| compound | space group | case | observed | theory | remark | result |
|---|---|---|---|---|---|---|
| Ag2Nb(S2)(P2S6) | Pnma, No. 62 | - | - | r2SCAN | - | formation energy from the elements -0.5 eV atom⁻¹ |
| TlHgCl3 | Pnma, No. 62 | - | - | r2SCAN, corrected for spin-orbit coupling | - | formation energy from the elements -0.9 eV atom⁻¹ |
| Rb2CuCl4 | Cmce, No. 64 | - | - | r2SCANh | - | calculated minimum direct band gap 2.61 eV |
| BaSn2S5 | Pccn, No. 56 | - | - | PBE0 | - | formation energy from the elements -1.0 eV atom⁻¹ |
| MgO | Fm-3m | on the r2SCAN structure | band gap 7.7 eV (rock salt) | QSGW | - | calculated VBM–CBM gap 9.6 eV |
| InP | - | - | zone-centre LO phonon 10.35 THz | PBEsol | - | NAC-corrected ω_max at Γ 331 cm^-1; LO phonon frequency at Γ 331 cm^-1 |
| BaV2O6·H2O | P212121, No. 19 | - | - | r2SCAN | - | rigidity modulus μ of the isotropic aggregate 17.7 GPa; polycrystalline Young's modulus E 45.3 GPa; Poisson coefficient ν in the isotropic approximation 0.278; c11 62.1 GPa; c12 30.2 GPa; c13 24.2 GPa |
| W5B21 | P63/m | - | - | PBE0 | perhaps far from converged in the k-mesh; in the model cell's axes, which needn't be the real crystal's | c11 668 GPa; c12 110 GPa; c13 149 GPa; c33 590 GPa; c44 275 GPa; c66 279 GPa |
| Mg2Si | Fm-3m, No. 225 | - | C44 46 GPa | revPBE+D3 | - | c33 129 GPa; c44 52.0 GPa; c66 52.0 GPa |
| Tl2TeBr6 | P4/mnc, No. 128 | - | - | revTPSS | - | formation energy from the elements -0.6 eV atom⁻¹ |
| GaN | - | - | a = 3.19, c = 5.19 Å (wurtzite, 300 K) | vdW-DF-cx | - | length of lattice vector a 3.193 Å; unit cell dimension c 5.205 Å |
| Cu | - | - | shear modulus 44 GPa (fcc), Young's modulus 129.8 GPa (fcc), Poisson's ratio 0.35 (fcc, 293 K), C11 168.3 GPa (single crystal, 298 K), C12 123 GPa (fcc, single crystal, 298 K) | r2SCAN+D4 | - | rigidity modulus μ of the isotropic aggregate 60.6 GPa; polycrystalline Young's modulus E 163 GPa; Poisson coefficient ν in the isotropic approximation 0.342; c11 212 GPa; c12 152 GPa; c13 152 GPa |
| TlBiS2 | R-3m | - | band gap 0.4 eV | PBE+D3 | - | calculated minimum direct band gap 0.37 eV |
| SmScO3 | Pnma | - | - | PBE | - | c33 277 GPa; c44 80.9 GPa; c66 98.9 GPa |
| ZrSiS | P4/nmm, No. 129 | - | highest zone-centre phonon 347 cm⁻¹ (tetragonal PbFCl-type, single crystal, 300 K, Raman spectroscopy) | optB88-vdW | without LO-TO splitting | highest phonon wavenumber at q = 0 (without LO–TO splitting) 335 cm^-1 |
| MgNb2O6 | Pbcn, No. 60 | - | formation enthalpy -2576 kJ/mol (powder, DSC heat of reaction of MgO with Nb2O5) | r2SCAN+D3 | - | formation energy from the elements -3.0 eV atom⁻¹ |